GGA-PBE predicts that monoclinic N8O6ScSi6Y3 (Cm, No. 8) has a calculated smallest direct gap of 2.949 eV. vdW-DF-cx gives orthorhombic NiRu3 (Immm, No. 71) a volume of 13.0 Å³/atom. r²SCAN gives orthorhombic GeNi3PdSi (Pmma, No. 51) (pressurized to 1.5 GPa) a density of states within about 0.4 eV of the Fermi level of 0.527 states/eV per atom. PBE0@PBE gives trigonal HfS3SeZr (P3m1, No. 156) a calculated smallest direct gap of 2.789 eV. r²SCAN gives monoclinic Lu2Mn3O14Sb3 (C2/m, No. 12) a net moment of 0.64 μB/atom. GGA-PBE predicts that cubic Ge7Si (P-43m, No. 215) has a calculated smallest direct gap of 0.302 eV. GGA-PBEsol predicts that 2H-GeSi (-0.75% [1-100] uniaxial strain) (remark: without LO-TO splitting) has a top optical phonon of 407 cm-1. Experimentally, Si0.5Ge0.5 (diamond-type random alloy, Fd-3m) has a highest zone-centre phonon of 490 cm⁻¹ (film, 300 K, Raman scattering). PBE0 predicts that rhombohedral Cd4P3Rb (R-3m, No. 166) (cell parameters taken from KCd4P3) has a calculated band gap of 1.15 eV. GGA-PBEsol gives tetragonal Al3EuGa (I-4m2, No. 119) ((001)-plane biaxial strain: -1%) a largest spin moment on one atom of 6.543 μB, an energy relative to the unstrained cell of 1.255 meV/atom and a mean in-plane stress, positive in tension of -0.834 GPa. GGA-PBEsol predicts that AlGaN2 (P4/mmm) has a volume of 8.9 Å³/atom. MACE-MPA-0 (machine-learned potential) gives thiospinel CuS4Ti2 (Fd-3m, No. 227) (+2% biaxial (001) strain at constant perpendicular cell length) an energy relative to the unstrained cell of 9.086 meV/atom and a mean in-plane stress, positive in tension of 3.909 GPa. PET-OMat-S (machine-learned potential) predicts that Li4VO4 (I-4) has a volume of 12.8 Å³/atom.